| crystal | space group | case | method | remark | formation energy per atom [eV per atom] | experimental value |
|---|---|---|---|---|---|---|
| ZnPtSe2 | P-3m1, no. 164 | - | TPSS | doubtful: it includes the strain energy of another functional's geometry | -0.14 | - |
| zinc germanium diarsenide | R3m, no. 160 | - | DFT-PBE | - | -0.10 | ZnGeAs2 (I-42d): formation enthalpy -73.2 kJ/mol |
| GaAlBN3 | P3m1, no. 156 | - | DFT-r2SCAN | - | -0.86 | - |
| ordered Al0.5Ga1.5O3 | Cm, no. 8 | - | DFT-PBE | doubtful: it includes the strain energy of another functional's geometry | -2.15 | - |
| FeCo2Pt | Pmmm | - | DFT-PBE | doubtful: it includes the strain energy of another functional's geometry | -0.03 | - |
| MnFe2 | P-3m1, no. 164 | - | DFT-PBE | - | 0.07 | - |
| boron nitride | P-6m2, no. 187 | - | rev-vdW-DF2 | - | 1.17 | BN (hexagonal, P63/mmc): formation enthalpy -254.4 kJ/mol, or -1.318 eV/atom (298 K) |
| MgHf2Nb | Pmm2, no. 25 | - | DFT-PBEsol | doubtful: it includes the strain energy of another functional's geometry | 0.21 | - |
| VCrS4 | P-6m2, no. 187 | - | optB86b-vdW | doubtful: it includes the strain energy of another functional's geometry | -0.93 | - |
| PdCo3Ge4 | Pm, no. 6 | - | LAK | doubtful: it includes the strain energy of another functional's geometry | 0.05 | - |
| CuGa4 | Im-3m | - | DFT-PBEsol | - | 0.06 | - |
| B2NSb | C2/m, no. 12 | - | PET-MAD-S 1.6 (machine-learned potential) | doubtful: it includes the strain energy of another functional's geometry | 0.17 | - |
| SrAlGeH | P3m1, no. 156 | - | SCAN | - | -0.60 | - |
| W3MoGe3Si5 | P4mm | - | DFT-r2SCAN | doubtful: it includes the strain energy of another functional's geometry | -0.18 | - |
| B2 TiCo | Pm-3m | - | MACE-MPA-0 (machine-learned potential) | - | -0.39 | formation enthalpy -82.6 kJ/mol (298 K, direct synthesis calorimetry) |
| Sc4Fe4Ge7 | Fmmm | - | DFT-PBE | - | -0.56 | - |
| VNbO4 | I-4m2, no. 119 | ferromagnetic configuration | MS2 | - | -2.58 | - |
| Si4C3Ge | P-4m2, no. 115 | - | DFT-r2SCAN | - | 0.04 | - |
| FeNbO4 | Cmmm | spins ferromagnetic | DFT-PBEsol | - | -2.08 | - |
| NaGaSe2 | I4/mcm, no. 140 | - | DFT (LDA) | - | -0.83 | - |
| Pb2MgF6 | I4/mmm, no. 139 | - | DFT-PBE | - | -2.72 | - |
| Pb2ZrRuO6 | I4/m, no. 87 | - | DFT-PBE | - | -1.74 | - |
| W2Mo | Fmmm | - | PET-OMAD-S (machine-learned potential) | - | 0.00 | - |
| KV2InF10 | Pmma, no. 51 | - | PBE+U | - | -3.08 | - |